DFT results

Calculations on TiP-type HfP (space group P63/mmc) with r²SCAN yield a formation energy of -1.44 eV/atom.

With PBEsol, we obtain for Pt3CdAg (space group P2/m) a volume of 15.8 Å³/atom.

With HSE06, we obtain for MgAgGaSe3 (space group Cm) a volume of 25.6 Å³/atom.

With r²SCAN, we obtain for V (space group Im-3m) (-1.5% uniaxial strain along [111]) a volume of 13.2 Å³/atom. Experiment gives unstrained V (Im-3m) a volume of 13.72 Å³/atom (diffraction).

Calculations on 3R-AgGaO₂ (+3% shear deformation between [112̄0] and [0001]) with mTASK yield a computed smallest direct gap of 2.934 eV. Experimentally, unstrained AgGaO2 (β, Pna21) has a band gap of 2.1 eV.

With EAM (force field), we obtain for Ti₂Ag (space group I4/mmm) (+1% [100] uniaxial strain) an energy relative to the unstrained cell of 0.566 meV/atom and a uniaxial stress, positive in tension of 0.846 GPa.

With PBEsol, we obtain for PbHgTe₂ (space group Pmn2₁) (at 1 GPa) a volume of 30.4 Å³/atom.

Calculations on Sc₃Pt₂Zn (space group P4/mmm) with LDA yield a formation energy of -0.98 eV/atom.

Calculations on NbVAu2 (space group P4/mmm) (+1.5% biaxial strain in the (110) plane) with HSE03 yield a density of states within about 0.2 eV of the Fermi level of 0.747 states/eV per atom, a mean Fermi velocity of 3.807 10⁵ m/s, an energy relative to the unstrained cell of 2.276 meV/atom and a mean in-plane stress, positive in tension of 3.014 GPa.

Calculations on Sr4SeTe3 (space group Cmmm) with PBEsol yield a long-wavelength refractive index (mean over directions) of 2.466.

With PBEsol, we obtain for ordered Lu₂Se₁.₅S₁.₅ (space group Pmc2₁) a lowest optical phonon at the zone centre (negative if imaginary) of 38.14 cm⁻¹.

Calculations on LaYV₂O₈ (space group I4̄m2) (at 3 GPa) with TM yield a volume of 13.9 Å³/atom.

With LDA, we obtain for BaTa₂O₆ (space group P3̄1m) a hole mass (harmonic mean over directions) of 1.086 m_e.

With r2SCAN+SOC, we obtain for K2PtCl6-type Rb₂TiCl₆ a volume of 27.8 Å³/atom. As measured, it has a volume of 27.13 Å³/atom (diffraction).

Calculations on BaLaAuGa (space group F4̄3m) with LDA yield a volume of 27.1 Å³/atom.

Calculations on NaLaSnO₄ (space group P4/nmm) with r2SCAN+D3(BJ) yield a hole mass (harmonic mean over directions) of 4.214 m_e.

Calculations on TiSiC₂ (space group P4̄m2) (-1.5% [110] uniaxial strain) with PBEsol+DMFT yield a largest lasting moment of a d shell in the paramagnet of 0.035 μB and a largest instantaneous moment of a d shell of 1.442 μB.

With PET-OMat-S (machine-learned potential), we obtain for VNi₃ (space group Fmmm) a highest zone-centre vibration of the computed cell of 288.4 cm⁻¹.

With r²SCAN, we obtain for NbPd₃ (space group Fmmm) a density of states within about 0.4 eV of the Fermi level of 0.476 states/eV per atom.

With r²SCAN, we obtain for cubic CsCdCl₃ (space group Pm3̄m) a lowest optical phonon at the zone centre (negative if imaginary) of 53.35 cm⁻¹.

With PET-OMat-S+D3(BJ) (machine-learned potential), we obtain for C₂H₆Zn (space group P2₁/c) (at 1.5 GPa) (remark: without LO-TO splitting) a highest zone-center phonon of 3078 cm-1.

Calculations on ZnSe (space group I4/m) with HSE06 yield a computed band gap of 2.34 eV. As measured, ZnSe (zincblende, F-43m) has a band gap of 2.67 eV.

With r²SCAN, we obtain for ordered In₀.₂₅Ga₀.₇₅As₀.₅Sb₀.₅ (space group R3m) (+3% (112̄0) biaxial strain) a lattice constant a of 4.326 Å, a lattice constant c of 43.15 Å, a density of 5.235 g/cm³, a mean distance to the nearest neighbour of 2.592 Å, a shortest distance from As to its first shell of neighbours of 2.501 Å and a longest distance from As to its first shell of neighbours of 2.632 Å.

Calculations on Bi2Ti4O11 (space group C2/m) with MACE-MPA-0 (machine-learned potential) yield a volume of 12.7 Å³/atom. As measured, Bi2Ti4O11 (C2/m) has a volume of 12.24 Å³/atom (diffraction).